HfAlSi (P6̄2m, hexagonal) by PET-OMAD-S (machine-learned potential) → bulk modulus 127 GPa
alpha-Sr2VO4 (I4/mmm) by PET-OMat-S (machine-learned potential) (remark: without LO-TO splitting) → top optical phonon 581 cm-1; vs expt.: highest zone-centre phonon 605 cm⁻¹ (polycrystal, 280 K, Lorentz fit to infrared reflectivity)